Calculated properties

According to r²SCAN+D3(BJ)+SOC, the (110) surface of ScHfN2 (P4/mmm) (9.0 Å film) (remark: doubtful: it includes the strain energy of another functional's geometry) has a surface energy of 1.93 J/m2.
At the OFR2 level, a neutral Ge-on-Fe antisite (site 2 of 2) in Fe6AlGe (P-6m2) (24-atom cell) shows a density of states within about 0.4 eV of the Fermi level of 0.692 states/eV per atom, a spin polarisation near the Fermi level of -28.25 %, a net spin moment of the cell of 37.74 μB and a largest spin moment on one atom of 2.332 μB.
At the r²SCAN level, Na3Pt10Si5 (R32) shows a density of states within about 0.4 eV of the Fermi level of 0.333 states/eV per atom.
According to HSE06, CaMgTi2O6 (Pmn21) has a volume of 10.5 Å³/atom.
At the PBEsol level, the (10-10) surface of Hf2CrB6 (P6/mmm) (9.2 Å film) shows a surface energy of 3.29 J/m2.
At the r²SCAN-L level, the neutral hydrogen interstitial in AuBe5-type UNi5 (24-atom cell, Ni-rich) (remark: doubtful: it includes the strain energy of another functional's geometry) shows a formation energy of -0.08 eV.
At the LDA level, the (11-20) surface of Mo2Ru5 (R-3m) (4.0 Å film) shows a density of states within about 0.2 eV of the Fermi level of 1.450 states/eV per atom.
According to r²SCAN, a substitutional zinc impurity at the mercury site in Ag2HgI4 (I-42m) (1 in 8) has a calculated widest gap near the Fermi level of 1.617 eV and a calculated gap between filled and empty levels of 1.617 eV. When Ag2HgI4 (I-4) is measured, the band gap is 2.45 eV (nanostructure, diffuse reflectance).